First-principles data

formula  space group  case  method  remark  result  observed
SrIn  Cmcm  -  DFT (r2SCAN)  -  density of states within about 0.2 eV of the Fermi level 0.477 states/eV per atom; mean Fermi velocity 5.378 10⁵ m/s; shear modulus (Hill average) 19.01 GPa; Young's modulus (Hill average) 46.80 GPa; energy relative to the R-3m structure -119.1 meV/atom; Poisson's ratio (Hill average) 0.231  -
α-CF4  C2/c  under biaxial strain of +0.5% in the (001) plane  evGW0@r2SCAN  -  calculated smallest direct gap 15.24 eV  -
La4Bi3Te  P2/c  -  DFT-LDA  doubtful: it includes the strain energy of another functional's geometry  energy relative to the I4/mmm order 1.666 meV/atom  -
Lu5BiTe4  Immm  lattice parameters set to Lu5BiSe4 values  hybrid DFT (HSE06)  -  calculated band gap 0.00 eV  -
SrGa2  P6/mmm  ε_[1-100] = +3%, uniaxial  DFT (PBEsol)  -  calculated band gap 0.00 eV  -
La3RuSi  Pm-3m  -  DFT (PBEsol)  -  bulk modulus 61 GPa  -
PtPd2Tl  P4/mmm  under biaxial strain of -0.8% in the (001) plane  DFT (r2SCAN)  -  volume 16.6 Å³/atom  -
L10 NiPt  P4/mmm  -1.2% biaxial strain in the (100) plane  DFT (PBEsol)  -  density of states within about 0.2 eV of the Fermi level 1.571 states/eV per atom; mean Fermi velocity 3.092 10⁵ m/s; spin polarisation near the Fermi level -34.21 %; largest spin moment on one atom 0.632 μB; energy relative to the unstrained cell 4.637 meV/atom; mean in-plane stress, positive in tension -4.778 GPa  unstrained Ni0.5Pt0.5 (alloy, Fm-3m): ordered moment 0.28 μB (for Ni, magnetic diffuse neutron scattering)
HfTiS2Se2  P2/m  -  DFT-LDA  doubtful: it includes the strain energy of another functional's geometry  formation energy -1.39 eV/atom  -
Ti4TaC5  I4/m  -  BEEF-vdW  -  calculated band gap 0.00 eV  -
Ag2In5  C2/m  -  PET-OMat-S (machine-learned potential)  -  volume 24.1 Å³/atom  -
HgMoF6  R-3  -  DFT-LDA  -  calculated smallest direct gap 0.742 eV  -
LaNi4Pb  Cmmm  -  MACE-MPA-0 (machine-learned potential)  -  lowest optical phonon at the zone centre (negative if imaginary) 58.28 cm⁻¹  -
MgZn4O5  Immm  +2% equibiaxial strain in (001), other strain components zero  DFT (r2SCAN)  -  calculated smallest direct gap 1.766 eV  Zn0.8Mg0.2O (alloy, Fm-3m): smallest direct gap 4.73 eV (film, abstract says band gap)
NiAuAgIn2  P3m1  -  MS0  -  density of states within about 0.2 eV of the Fermi level 0.474 states/eV per atom  -
Lu3PBi2  P-3m1  -  DFT (r2SCAN)  -  density 10.13 g/cm³; mean distance to the nearest neighbour 2.945 Å; lattice constant a 4.188 Å; lattice constant c 10.52 Å; mean distance from the Lu site to its 6 nearest neighbours 2.990 Å  -
CrIBr2  C2  FM state  r2SCAN+rVV10  -  net magnetic moment 0.75 μB/atom  -
VSCl  C2/m  -0.8% uniaxial strain along [010]  r2SCAN+D3(BJ)  -  longest distance from S to its first shell of neighbours 2.272 Å; mean transverse strain 0.154 %  -
CrW3C2N2  P3m1  -  DFT (r2SCAN)  -  elastic constant C33 849.2 GPa; elastic constant C44 263.0 GPa; Poisson's ratio (Hill average) 0.221; longitudinal speed of sound in a polycrystal 7.258 km/s; transverse speed of sound in a polycrystal 4.344 km/s; elastic Debye temperature 669.7 K  -
C14H12N2S4  P-1  pressure: 2 GPa  r2SCAN+D4  -  calculated band gap 0.87 eV  -
Si2HCl5  P21/c  -  r2SCAN+D3(BJ)  -  calculated band gap 5.26 eV  -
Mg3Y3RhCuZn  P-62c  -  DFT (r2SCAN)  -  lattice constant a 7.483 Å; lattice constant c 7.936 Å; density 4.931 g/cm³; mean distance to the nearest neighbour 2.837 Å; shortest distance from Y to its first shell of neighbours 3.000 Å; longest distance from Y to its first shell of neighbours 3.385 Å  -
YFeCd5  P4/mmm  -1.6% biaxial strain in the (110) plane  HSE12  not the ground state  net magnetic moment 0.00 μB/atom  -
RuNiAl  Cmcm  -  MACE-MPA-0 (machine-learned potential)  -  bulk modulus 178 GPa  -